DFT results

Crystal; Space group; Case; Functional; Cell volume per atom [Å^3/atom]; expt.
Al2BGaN4; I-42m; -0.8% biaxial strain in the (100) plane; PET-MAD-S 1.6+D3(BJ) (machine-learned potential); 9.2; -
alpha-tin; Fd-3m; +2.25% biaxial strain in the (110) plane; GFN1-xTB (tight binding); 35.2; unstrained Sn (Fd-3m): volume 34.19 Å³/atom (diffraction)
ordered Ge0.125Si0.875; P-4m2; -; GFN1-xTB (tight binding); 22.2; -
Sc2InN3; I4/mmm; -0.75% biaxial strain in the (001) plane; PET-OMat-S (machine-learned potential); 12.0; -
zinc-blende CdTe; F-43m; +2.25% biaxial strain in the (111) plane; Stillinger-Weber (force field); 35.5; unstrained CdTe (F-43m): volume 34.01 Å³/atom (diffraction)
SiC (silicon carbide); P3m1; +2% uniaxial strain along [1-100]; Tersoff (force field); 10.7; unstrained SiC (R3m): volume 10.35 Å³/atom (diffraction)
fluorite-type strontium chloride; -; -; PET-OMAD-S (machine-learned potential); 27.5; volume 28.30 Å³/atom (diffraction)
alpha-gallium; -; -0.5% uniaxial strain along [100]; DFT-r2SCAN; 19.1; unstrained Ga (Cmce): volume 19.47 Å³/atom (diffraction)
zinc-blende InP; F-43m; -1.5% biaxial strain in the (111) plane; Vashishta (force field); 24.8; unstrained InP (F-43m): volume 25.27 Å³/atom (diffraction)
O4OsZn; P2/c; -; DFT-r2SCAN; 10.9; -
hexagonal ReB2; P63/mmc; -; DFT-r2SCAN; 9.1; volume 9.08 Å³/atom (diffraction)
beta-beryllium oxide; -; -; PET-OMat-S (machine-learned potential); 7.3; volume 6.97 Å³/atom (diffraction)